Li4PbO4 (Cmcm): theory against experiment

Volume: calculated: HSE06 hybrid DFT 10.85 Å³/atom; MACE-MPA-0 (machine-learned potential) 11.5 Å³/atom; DFT (PBEsol) 10.88 Å³/atom; r2SCAN meta-GGA 10.85 Å³/atom; DFT (PBE) 11.32 Å³/atom | measured: 10.99 Å³/atom (diffraction)
Density: calculated: DFT (PBE) 4.87 g/cm³; DFT (PBEsol) 5.056 g/cm³; r2SCAN meta-GGA 5.08 g/cm³; HSE06 hybrid DFT 5.08 g/cm³ | measured: 4.98 g/cm³ (orthorhombic)